DFT results

formula  space group  system  method  result  experimental value
RbNa3HF3  #221  -  hybrid DFT (HSE06)  theoretical bandgap energy 6.1 eV  -
LaSi (lanthanum monosilicide)  #63  -  DFT-PBEsol  volumetric mass density 5.61 g/cm3; DOS at the Fermi level 0.80 per eV per atom  LaSi (orthorhombic, Pnma): density = 5.386 g/cm³ (X-ray density)
CuBe3  #194  -  linear response in PBEsol  λ_e-ph 0.43  -
Y4SiCl6  #55  -  r2SCAN+rVV10  magnetic moment per atom 0.0 μB/atom  -
Ba2Ru2B2H  #115  -  DFT-PBEsol  E_form -0.3 eV per atom  -
NaLiAgSn  #216  -  DFT (r2SCAN)  volumetric mass density 5.39 g/cm3; formation energy with respect to competing phases 23 meV per atom; cohesive energy of the solid 2.46 eV per atom; DOS at the Fermi level 0.33 per eV per atom  -
RbGeCl3 (rubidium germanium trichloride)  #160  -  at 0 K, r2SCAN+rVV10  largest clamped electro-optic coefficient 40.50 pm/V; clamped (n³r)_max 346.5 pm/V; highest ratio of constant-strain n³r to relative permittivity along the field 18.17 pm/V  -
NaIOF4  #79  -  DFT (r2SCAN)  ε_inf 1.84; minimum optical phonon frequency at q = 0 -25 cm^-1; highest Γ-point phonon frequency including LO–TO splitting 964 cm^-1  -
BiRhO3  R3m  -  DFT (r2SCAN)  E_form -1.0 eV per atom  -
UO3 (uranyl oxide)  #194  -  the Bethe-Salpeter equation (on r2SCAN's bands)  BSE binding energy of the lowest singlet exciton 0.253 eV; energy of the first bright exciton relative to the lowest singlet exciton 74 meV; total oscillator strength of the first bright excitonic transition 5.82 per nm³; oscillator strength of the first bright exciton along its strongest polarization direction 8.7 per nm³; exciton singlet–triplet splitting 5.7 meV  -
K3Au3As2  #166  -  r2SCAN+rVV10  rate of energy dissipation of a hot electron by POP scattering 0.359 eV/ps; inverse polar-phonon emission rate of hot electrons 22.0 fs; hot-electron effective mass 0.281 m₀; hot-hole −dE/dt from polar LO-phonon emission 0.530 eV/ps; hot-hole polar optical phonon emission time 14.8 fs; effective mass of hot holes 0.762 m₀  -
ordered Hf0.75Zr0.25P  #156  -  DFT (r2SCAN)  volume 18 Å^3/atom  -
InHfF7  #38  -  DFT (r2SCAN)  volume 16 Å^3/atom  -
InI (indium monoiodide)  #63  -  r2SCAN+rVV10  volumetric mass density 5.58 g/cm3; cohesive energy of the solid 2.57 eV per atom  density = 5.32 g/cm³ (orthorhombic, 298 K), cohesive energy = 2.35 eV per atom
CaPd7H2  Fm-3m  -  DFT (r2SCAN)  E_form -0.3 eV per atom  -
BiGaCl6  #1  -  r2SCAN+rVV10  theoretical bandgap energy 3.8 eV  -
ordered LiBr0.75Cl0.25  #221  gap: HSE06, wavelength: 193, thickness: 500  r2SCAN+rVV10  theoretical Kane parameter E_p for the transition across the lowest direct bandgap 12.45 eV  -
HgIF  R3m  -  r2SCAN+rVV10  volumetric mass density 7.44 g/cm3; formation energy with respect to competing phases 73 meV per atom; cohesive energy of the solid 1.95 eV per atom  -
As2Se3 (arsenic(III) selenide)  #166  -  DFT (r2SCAN)  electron density-of-states effective mass 0.18 m₀; minimum directional electron effective mass 0.13 m₀; m*_e along the heaviest axis 0.38 m₀; splitting between the lowest and next conduction bands at the conduction band minimum 0.37 eV; m*_DOS,h 0.28 m₀; hole effective mass in the lightest direction 0.24 m₀  As2Se3 (phase not stated): electron mass = 0.36 m_e
LiCu3O2  #166  temperature: 300, bands: hse06, carriers: holes, doping: 19  strained cells' stresses (r2SCAN)  longitudinal modulus M passed to AMSET 109 GPa  -
Mg2HgF6  #162  -  DFT (r2SCAN)  bulk modulus K 86 GPa  -
MnCoGa2  I4/mmm  -  DFT (r2SCAN)  volume 13 Å^3/atom  MnCoGa2 (Fm-3m): volume = 12.47 Å³/atom (diffraction)
CsUVO6  Pbcm  -  DFT (r2SCAN)  ε_inf 3.82; minimum optical phonon frequency at q = 0 -18 cm^-1; highest Γ-point phonon frequency including LO–TO splitting 1043 cm^-1; largest principal component of the Born dynamical charge on vanadium 7.81 e; refractive index for light polarised along the slowest principal axis 2.10  -
LiBaP  #194  -  hybrid DFT (HSE06)  theoretical bandgap energy 1.7 eV  -
LaPtGe  #187  -  DFT (r2SCAN)  magnetic moment per atom 0.0 μB/atom  -
LaSn  #123  element: La  DFT-PBE  principal EFG component V_zz at La 12.64 10²¹ V/m²; EFG asymmetry parameter η at La 0.00; ¹³⁹La quadrupolar coupling constant 62.97 MHz; highest ¹³⁹La NQR frequency 13.49 MHz  -
NaAgSb  F-43m  -  DFT (r2SCAN)  ω_p,mid/ω_p,max (principal values) 1; CIELAB a* − b* -12  -
Ca4In2N  #141  -  r2SCAN+rVV10  largest plasma energy ħω_p along any direction 2.93 eV; difference between the maximum and minimum plasma frequencies 1.43 eV  -
NaLiWO4  #62  -  DFT (r2SCAN)  theoretical bandgap energy 3.2 eV  -
Li4CeGe2  R-3m  -  hybrid DFT (HSE06)  theoretical lowest direct bandgap 0.82 eV  -
NaMg2CdIn2  #123  pair: Cd In  PET-MAD scaled to r2SCAN, in a cluster expansion on structures that the potential relaxed and DFT didn't  DFT-scaled disordering temperature from a machine-learning potential's cluster expansion 359 K; onset temperature of the fully disordered phase (DFT-scaled ML-potential cluster expansion) 2246 K; antisite concentration at 1000 K from a DFT-scaled cluster expansion of a machine-learned potential 51.7 %; ordering energy from an MLIP-based cluster expansion, scaled to DFT 10 meV per atom  -
BaTeO3  P21/m  -  DFT (r2SCAN)  average effective mass of the heavier carrier 2.21 m₀; heavier-to-lighter carrier mean effective mass ratio 1.33  -